{"formula": "half-Heusler LiInSn", "xc": "PBE+D3(BJ)", "remark": "doubtful", "DOS near E_F (about ±0.2 eV) [states/eV per atom]": 0.063}
{"formula": "Hf2Au", "sg": "#139", "xc": "DFT (PBEsol)", "cell volume per atom [A^3/atom]": 20, "expt.": "volume 20.19 Å³/atom (diffraction)"}